Na2Tm2B2TeO10 (P21/c), at 300 K / DFT-r2SCAN / frequency below which phonons contribute 50% of κ$_{L}$ in 100 nm grains 66 cm^-1 / frequency below which phonons contribute 90% of κ$_{L}$ in 100 nm grains 185 cm^-1
orthorhombic BaB$_{4}$O$_{7}$ (#62), negative charge carriers (e⁻) / HSE06+SOC / thermoelectric power (TEP) at 300 K with doping of 1e+18 per cubic centimetre -614 μV/K / thermoelectric power (TEP) at 300 K with doping of 1e+19 per cubic centimetre -416 μV/K / thermoelectric power (TEP) at 300 K with doping of 1e+20 per cubic centimetre -225 μV/K / thermoelectric power (TEP) at 300 K with doping of 1e+21 per cubic centimetre -71 μV/K
monoclinic LiLa$_{2}$RuO$_{6}$ (#14) / DFT-r2SCAN / net magnetization 0.00 Bohr magnetons per atom
rhombohedral InPF$_{6}$ (#166) / DFT-HSE06 / high-frequency dielectric constant 2.25 / optical index n 1.50 / optical birefringence 0.007 / reflectivity below the band gap 0.040 / electronic polarisability 8.44 Å³ per formula unit
BaCa2In6O12 (P-6) / DFT-r2SCAN / average frequency weighted by the Ba partial VDOS 104 cm^-1 / average frequency weighted by the Ca partial VDOS 225 cm^-1 / average frequency weighted by the In partial VDOS 174 cm^-1 / average frequency weighted by the O partial VDOS 396 cm^-1
Ag2CdSnSe2S2 (Fmm2) / r2SCAN+rVV10 / mean on-site interatomic force constant (IFC) for Ag 51 N/m / mean on-site interatomic force constant (IFC) for Cd 85 N/m / mean on-site interatomic force constant (IFC) for Sn 199 N/m / mean on-site interatomic force constant (IFC) for Se 118 N/m / mean on-site interatomic force constant (IFC) for S 126 N/m
hexagonal InTe (#187) / r2SCAN+rVV10 / upper limit of the phonon spectrum 206 cm^-1 / DOS-weighted average phonon frequency ω$_{av}$ 106 cm^-1 / Θ$_{D}$ from the first moment of the phonon DOS 204 K / largest phonon DOS gap 34 cm^-1 / zero-point energy 19.8 meV/atom / c$_{v}$ at 298 K 0.200 J/(g K) [experimental value: InTe (I4/mcm): Debye temperature = 169 K (single crystal, calorimetric, T^3 term of the specific heat)]
α-Cu3V2O8 (P-1) / r2SCAN and HSE06 / wavenumber of the most intense infrared band 706 cm^-1 / highest infrared intensity among the vibrational modes 3291 km/mol / total infrared intensity 10711 km/mol / highest polar longitudinal optical phonon frequency 986 cm^-1
δ-YH2 (Fm-3m) / DFT-r2SCAN / maximum phonon energy 140 meV
Ca2YSbO6 (R3) / DFT-r2SCAN / Raman shift Δν̃ of the most intense peak 725 cm^-1 / area % of the strongest Raman peak 32 / Raman efficiency of the strongest peak 75 ×10⁻⁹ per cm per sr / Raman efficiency summed over all modes 240 ×10⁻⁹ per cm per sr / directionally averaged high-frequency permittivity 3.64
cubic Dy$_{4}$Rh$_{7}$Ge$_{6}$ (#229) / DFT-r2SCAN / mean on-site interatomic force constant (IFC) for Dy 124 N/m / mean on-site interatomic force constant (IFC) for Rh 168 N/m / mean on-site interatomic force constant (IFC) for Ge 155 N/m
monoclinic Sr$_{2}$LaIrO$_{6}$ (#14) / DFT-r2SCAN (remark: has imaginary modes) / phonon ω$_{min}$ (imaginary modes negative) -218 cm^-1